DFT results

Formula  Space group  Case  Theory  Calculated minimum direct band gap [eV]  measured
PbSi$_{5}$N$_{8}$  No. 166  +3% (0001) biaxial strain  HSE06@PBE  2.125  -
ordered In$_{0.75}$Ga$_{0.25}$P  No. 215  keeping the In$_{3}$GaAs$_{4}$ lattice  HSEsol  0.574  In0.75Ga0.25P (P63mc): band gap 1.6 eV (nanostructure, 10 K, photoluminescence assigned to band-to-band emission)